Simulation summary

1. BaPb3O4 [I4mm]: GGA-PBEsol (remark: doubtful: it relaxed to a cell whose proportions differ from the given one's by over 8%) calculated bandgap 1.9 eV
2. tetragonal FeCu2Pt intermetallic [P4/mmm]: r²SCAN calculated bandgap 0.0 eV
3. zircon-type LuO4V, +1.6% isotropic strain within the (001) plane: GGA-PBEsol calculated bandgap 2.9 eV [measured: LuO4V (I41/amd): optical gap = 3.76 eV (at an unstated temperature, by optical absorption, on a single crystal)]
4. chalcopyrite LiInS2 [I-42d]: evGW0@r2SCAN calculated bandgap 4.0 eV [measured: LiInS2 (Pna21): band gap = 3.59 eV (298 K)]
5. tetragonal beryllium cadmium mercury telluride (BeCd2HgTe4) [I-42m]: r²SCAN calculated bandgap 1.1 eV
6. trigonal Cd2OSe [P3m1], pressurized to 1 GPa: HSE06 calculated bandgap 0.0 eV
7. Mo4Se5Te3 [P3m1]: r2SCAN+rVV10+SOC calculated bandgap 0.4 eV
8. tetragonal rhodium gold nickel germanide (RhAuNi2Ge2) [P4mm]: SCAN calculated bandgap 0.0 eV
9. trigonal ordered Ge0.75Si0.25 [P3m1]: HSE12+SOC calculated bandgap 0.8 eV
10. monoclinic CsO2Sb [C2/c]: revPBE0 calculated bandgap 4.2 eV
11. monoclinic CdHgSTe [Cm]: optB88-vdW calculated bandgap 0.0 eV
12. tetragonal ordered PbS0.5Se0.5 [I41/amd]: r²SCAN calculated bandgap 0.7 eV [measured: PbS0.5Se0.5 (alloy, Fm-3m): band gap = 0.33 eV (300 K)]
13. hexagonal Ti4Al3 intermetallic [P6/mmm], [1-100]–[0001] shear strain: +3%: HISS calculated bandgap 0.0 eV
14. Ta3CuAl2 [P2/m]: r2SCAN+rVV10 calculated bandgap 0.0 eV
15. Co3Ge [Pm-3m]: PBEsol+DMFT calculated bandgap 0.0 eV
16. tetragonal AgAt4In [I-4]: HSE06 calculated bandgap 2.1 eV
17. tetragonal strontium palladium phosphide (SrPdP) [I41md], uniaxially strained by -1% along [100]: HSE12 calculated bandgap 0.0 eV
18. monoclinic BaGeS2 [Pm]: DD-PBE0+SOC calculated bandgap 1.7 eV
19. trigonal nickel oxide (NiO) [P3m1]: PBEsol+SOC calculated bandgap 0.0 eV [measured: NiO (rocksalt, Fm-3m): band gap = 4.2 eV]
20. rhombohedral scandium indium sulfide (ScInS2) [R-3m]: HSE03 calculated bandgap 0.7 eV
21. tetragonal rubidium silver niobium oxide (Rb2AgNbO4) [I-4]: HSE06 calculated bandgap 3.7 eV
22. hexagonal BaAl5 intermetallic [P6/mmm], fixed BaGa5 cell: HSE06 calculated bandgap 0.0 eV
23. trigonal magnesium calcium nickel phosphide (MgCaNi2P2) [P-3m1]: HSEsol calculated bandgap 0.0 eV
24. cubic TiIn6 intermetallic [Fm-3m]: r²SCAN calculated bandgap 0.0 eV